| Crystal | Space group | Case | Functional | Remark | Result | measured |
|---|---|---|---|---|---|---|
| BN | P-6m2 | sheet, 2 layers | PBE0@PBE | doubtful | ionization potential 7.05 eV | - |
| La₂Mg₁₇ | P6₃/mmc | Mg-site In (In_Mg) (12-fold site), substituted fraction x = 1/34 | PET-OMAD-S (machine-learned potential) | - | substitution energy -0.66 eV | - |
| CdIn2S4 | I-4 | - | r2SCAN | - | electron effective mass 0.22 m_e | CdIn2S4 (Fd-3m): electron mass = 0.3 m_e (density-of-states, Seebeck effect) |
| Al₂GaInS₆ | Cm | - | PBEsol | - | volume 19.9 Å³/atom | - |
| ZrCuSiP | P4/nmm | (100) surface, 5.3 Å film | PBE+rVV10L | - | work function 4.69 eV | - |
| alumina | R3̄ | - | PBE | - | volume 9.2 Å³/atom | Al2O3 (R-3c): volume = 8.50 Å³/atom (diffraction) |
| Al₂BP₃ | Pm | - | PBE | doubtful | electron effective mass 0.41 m_e | - |
| Mn₂BiSbO₆ | R3 | neutral Mn vacancy (V_Mn) (site 1 of 2), cell size N_atoms = 30 | PBEsol | - | net spin moment of the cell 19 μB; largest spin moment on one atom 3.978 μB | - |
| GaYO₃ | I4/mcm | - | LDA | - | volume 10.7 Å³/atom | - |
| hexagonal niobium disilicide(0001) surface | - | film thickness 8.8 Å | PBE | - | mean distance to the nearest neighbour 2.582 Å; distance between the film's outermost nuclei 6.649 Å; shortest distance between two atoms 2.558 Å | - |
| Si₄GeC₃ | P4̄3m | - | LDA | - | volume 12.3 Å³/atom | - |
| ZrNF | F-43m | - | r2SCAN+rVV10 | - | calculated smallest direct gap 4.302 eV | - |